[PBE+D3(BJ)] ordered AlSe₀.₅S₀.₅ (P6̄m2, no. 187), -3.6% (0001) biaxial strain: mean atomic volume = 21.6 A^3/atom
[MACE-MPA-0+D3(BJ) (machine-learned potential)] C₃Si₂Sn (I4̄m2, no. 119), +2.4% (001) biaxial strain: mean atomic volume = 12.3 A^3/atom
[revPBE] Co₃InN (Pm3̄m, no. 221): mean atomic volume = 11.7 A^3/atom
[GGA-PBE] FeTeSe (Pmn21), +1.5% uniaxial strain along [010]: mean atomic volume = 19.6 A^3/atom
[GGA-PBE] AsGa₂In₃Sb₄ (R3m, no. 160): mean atomic volume = 32.5 A^3/atom
[revPBE+U] CuGaO2 (R3m): mean atomic volume = 13.0 A^3/atom; vs experiment: CuGaO2 (R-3m): volume 11.32 Å³/atom (diffraction)
[GGA-PBEsol] CuRu₄Ta₂Ti₃ (P4mm, no. 99): mean atomic volume = 14.6 A^3/atom
[GGA-PBEsol] Fe₂MnNi₉ (P3̄m1, no. 164), under uniaxial strain of +3% in the [112̄0] direction: mean atomic volume = 10.8 A^3/atom
[PBE+D3(BJ)] ordered HfS₀.₂₅Se₁.₇₅ (Cm, no. 8): mean atomic volume = 23.9 A^3/atom
[GGA-PBE] Li₆PbSc (R3̄m, no. 166): mean atomic volume = 19.8 A^3/atom
[EAM (force field)] CoNi3Cu8 (Pm-3m), -1.2% biaxial strain in the (110) plane: mean atomic volume = 14.2 A^3/atom
[PET-MAD-S 1.6 (machine-learned potential)] BRe₃ (Cmcm, no. 63), under an applied pressure of 20 GPa: mean atomic volume = 11.6 A^3/atom; vs experiment: BRe3 (Cmcm) at ambient pressure: volume 12.21 Å³/atom (diffraction)
[PET-OMat-S (machine-learned potential)] Sb₄SrZn₄Zr (P2/m, no. 10): mean atomic volume = 25.5 A^3/atom
[PET-MAD-S 1.6 (machine-learned potential)] ordered InP₀.₆As₀.₄ (R3m, no. 160): mean atomic volume = 26.8 A^3/atom
[GGA-PBE] Ni₇Sn₄ (P6̄m2, no. 187): mean atomic volume = 14.9 A^3/atom
[GGA-PBEsol] BaLuNa₃Se₄ (P4̄3m, no. 215): mean atomic volume = 32.6 A^3/atom